First-principles data

According to r²SCAN+rVV10, Ge4S5 (space group P-3m1, no. 164) has an average volume per atom of 20 A^3/atom.

According to DFT-PBEsol, V3SiB4 (space group Pmmm, no. 47) has an average volume per atom of 9 A^3/atom.

At the DFT (r2SCAN) level, PbMoO4 (space group P21/c) shows an average volume per atom of 14 A^3/atom. Experiment gives PbMoO4 (I41/a) a volume of 14.88 Å³/atom (diffraction).

At the r²SCAN+rVV10 level, GaN (gallium nitride) (space group P4/nmm, no. 129) shows an average volume per atom of 12 A^3/atom. When GaN (P63mc) is measured, the volume is 11.52 Å³/atom (diffraction).

According to r²SCAN+U, LiCr(TeO3)2 (space group P21) has an average volume per atom of 14 A^3/atom.

According to HSE06+D3, BaSnSeS2 (space group Pnma) has an average volume per atom of 24 A^3/atom.

According to r²SCAN+D4, GeTe (space group Cmc21, no. 36) has an average volume per atom of 34 A^3/atom. In experiments on GeTe (Fm-3m), the volume is 27.16 Å³/atom (diffraction).

According to r²SCAN+U, NiB4O7 (space group Ama2, no. 40) has an average volume per atom of 8 A^3/atom.

According to DFT (r2SCAN), Ag2PdO3 (silver palladium oxide) (space group Imma, no. 74) has an average volume per atom of 17 A^3/atom.

According to rev-vdW-DF2, Ag3Br (silver bromide) (space group Pmma, no. 51) has an average volume per atom of 22 A^3/atom.

According to r²SCAN+rVV10, CdSiO3 (space group P21/c) has an average volume per atom of 13 A^3/atom. In experiments on it, the volume is 12.62 Å³/atom (293 K, diffraction).

According to DFT (r2SCAN), Mn4Co (space group I4/mmm) has an average volume per atom of 13 A^3/atom.